rVV10 run on La2NiO4 (I4/mmm) finished: density of states N(E) averaged over approximately EF ± 0.2 eV = 0.228 states/eV per atom, spin polarisation of the electronic states near the Fermi level = -36.88 %, largest local spin magnetic moment μ_spin = 1.002 Bohr magnetons [experimental value: La2NiO4 (P42/ncm): ordered moment 1.7 μB (for Ni, roughly)]